{"compound": "HgSiF6", "space_group": "R-3, no. 148", "method": "r²SCAN", "min. optical phonon freq. at Γ (imag. as negative) [cm^-1]": 112.2, "mean clamped-ion dielectric constant": 2.377, "orientationally averaged refractive index in the long-wavelength limit": 1.542, "ne − no": 0.013}
{"compound": "ordered TiWGe0.5Si0.5", "space_group": "P4mm, no. 99", "method": "GGA-PBEsol", "heat of formation [eV atom⁻¹]": -0.4}
{"compound": "r-BN", "system": "at p = 4.5 GPa", "method": "PBEsol on HSE06 bands with spin–orbit coupling", "isotropically averaged electron mobility μe at room temperature [cm2/V·s]": 297.8, "μn (⊥ c, T = 300 K) [cm2/V·s]": 347.0, "electron mobility μe in the c direction at room temperature [cm2/V·s]": 199.4, "300 K hole mobility μp, avg. over crystal directions [cm2/V·s]": 134.3, "μh (⊥ c, 300 K) [cm2/V·s]": 179.8, "hole mobility μh along [001] at room temperature [cm2/V·s]": 43.33, "experiment": "BN (F-43m) at ambient pressure: electron mobility = 825 cm²/(V s) (295 K, Hall mobility, Hall effect); BN (cubic, F-43m): hole mobility = 500 cm²/(V s) (300 K, p-type, acceptor concentration 5e18 cm-3); BN (cubic, F-43m) at ambient pressure: electron mobility = 200 cm²/(V s) (300 K), hole mobility = 500 cm²/(V s) (300 K)"}
{"compound": "beta-cristobalite SiO2", "space_group": "I-42d", "method": "HSE", "calculated band gap Eg [eV]": 7.6, "experiment": "SiO2 (amorphous, fused silica): band gap = 8.9 eV"}
{"compound": "Ga", "space_group": "Cmcm, no. 63", "system": "at p = 12 GPa", "method": "LDA+SOC", "DOS near EF (about ±0.2 eV) [states/eV per atom]": 0.323}
{"compound": "Sn4Ge7Si", "space_group": "P3m1, no. 156", "method": "MACE-MPA-0 (machine-learned potential)", "Voigt–Reuss–Hill shear modulus [GPa]": 26.18, "aggregate Young's modulus Y (VRH) [GPa]": 68.66, "elastic tensor component C11 [GPa]": 92.30, "elastic tensor component C12 [GPa]": 42.51, "elastic tensor component C13 [GPa]": 40.02, "elastic tensor component C33 [GPa]": 118.2}
{"compound": "Ta3C2", "space_group": "R-3c, no. 167", "method": "PET-OMAD-S (machine-learned potential)", "heat of formation [eV atom⁻¹]": -0.7}
{"compound": "TiNb2Si2", "space_group": "P4/mbm, no. 127", "method": "HSE", "DOS near EF (about ±0.2 eV) [states/eV per atom]": 0.194}
{"compound": "Rb5AuO2Te", "space_group": "P4/mmm, no. 123", "method": "SevenNet-l3i5 (machine-learned potential)", "heat of formation [eV atom⁻¹]": -1.1}
{"compound": "V6CO2", "space_group": "P-31m", "system": "on the lattice of Ti6CO2", "method": "GGA-PBEsol", "DOS near EF (about ±0.2 eV) [states/eV per atom]": 0.905}
{"compound": "ordered Mg0.5Zn0.5S0.75Te0.25", "space_group": "Amm2, no. 38", "system": "at p = 3 GPa", "method": "r²SCAN", "average volume per atom [Å³ per atom]": 22}
{"compound": "KNa4Br5", "space_group": "R-3m", "method": "GGA-PBEsol", "heat of formation [eV atom⁻¹]": -1.7}
{"compound": "Sr2BaAl", "space_group": "P4mm, no. 99", "method": "HISS", "elastic tensor component C13 [GPa]": 10.70, "elastic tensor component C33 [GPa]": 21.15, "elastic tensor component C44 [GPa]": 13.39, "isotropic Poisson ratio (VRH)": 0.204, "aggregate compressional wave velocity VP [km s⁻¹]": 3.178, "isotropic aggregate VS [km s⁻¹]": 1.938}
{"compound": "Hf4C3N", "space_group": "P4/mmm", "method": "GGA-PBEsol", "heat of formation [eV atom⁻¹]": -1.3}
{"compound": "Sn3CuO4", "space_group": "Amm2, no. 38", "method": "rVV10", "bulk modulus [GPa]": 35}
{"compound": "YCuIn", "space_group": "P-62m, no. 189", "method": "HISS", "average volume per atom [Å³ per atom]": 21}